DFT results

crystal; symmetry; case; functional; theoretical band gap E_g [eV]; lab value
BrIN₂Sr₄; R-3m; -; GW (G0W0@HSE06); 3.4; -
tetragonal potassium azide; -; -; an optimally tuned hybrid; 7.7; -
AlV2O4; I41/amd; -; r²SCAN+U; 0.2; -
CuGaSSe; I2₁2₁2₁; -; HSE06; 1.8; CuGaSSe (I-42d): band gap 2.08 eV (experimental value quoted from Samanta)
CaO₆Pb₂Te; P2₁/c; -; DD-r²SCANH with spin-orbit coupling; 4.5; -
thorium hexaboride (ThB₆); Pm-3m; spin polarisation off; PBE; 0.0; ThB6 (CaB6 type, Pm-3m): band gap 0 eV (a metal, no gap)
Mg₂Pt₃Se₆Tl₂; R-3m; -; HSE06; 1.8; -
BC₂LiO₆; C222₁; -; HSE06; 7.9; -